- TaFePt<sub>6</sub> (#123): DFT-r2SCAN incompressibility 256 GPa
- K<sub>2</sub>Sn<sub>2</sub>O<sub>3</sub> (#199): HSEsol average volume per atom 20.3 Å^3/atom; vs measured: K2Sn2O3 (R-3m): volume = 21.28 Å³/atom (diffraction)
- In<sub>2</sub>GeS (#122): strained cells' levels (r²SCAN, without spin-orbit coupling) CBM deformation potential E<sub>def</sub> 5.5 eV
- Li8As2Te (R-3m): DFT-HSE06 calculated band-gap energy 2.01 eV
- Pd<sub>5</sub>TlP (#123): DFT-r2SCAN E<sub>form</sub> -0.45 eV atom⁻¹
- CuCd<sub>2</sub>GaTe<sub>4</sub>(101) surface (#82): r²SCAN+rVV10 (remark: may be polar) surface energy per unit area 0.60 J/m²
- Y<sub>3</sub>InO<sub>6</sub> (#148): HSEsol magnetization M 0.00 μB/atom
- ZnInAsSe (#160): r²SCAN+rVV10 average volume per atom 25.5 Å^3/atom
- Cu<sub>2</sub>HgSiS<sub>4</sub> (#121): r²SCAN+rVV10 E<sub>form</sub> -0.50 eV atom⁻¹
- Cu<sub>2</sub>GeSe<sub>3</sub> (#9): DFT-HSE06 BTE-calculated a-axis lattice thermal conductivity κ<sub>L</sub> at room temperature at the HSE06 level 2.87 W/(m·K), b-axis lattice thermal conductivity at room temperature (HSE06, phonon BTE) 2.92 W/(m·K), c-axis lattice thermal conductivity at room temperature from the Boltzmann transport equation with HSE06 3.16 W/(m·K), phonon MFP at 50% of cumulative κ<sub>L</sub> at room temperature from the HSE06 Boltzmann transport equation 104.0 nm, average lattice thermal conductivity without isotope scattering at room temperature from the Boltzmann transport equation using HSE06 2.93 W/(m·K), 4ph share of the total scattering rate of heat-carrying phonons at room temperature (HSE06 phonon BTE) 13.6 %; vs measured: Cu2GeSe3 (tetragonal): thermal conductivity = 2.4 W/(m K) (300 K, with excess Ge)
- YSc<sub>3</sub>Ni<sub>4</sub>(01-18) surface (#166), no spin: DFT-r2SCAN work function Φ 3.39 eV
- In<sub>5</sub>As<sub>3</sub>S<sub>3</sub> (#8), gap: G0W0: r²SCAN+rVV10 with the gap of G0W0 from r²SCAN, with independent particles largest principal refractive index in the long-wavelength limit 2.84, Wemple–DiDomenico oscillator energy 4.2 eV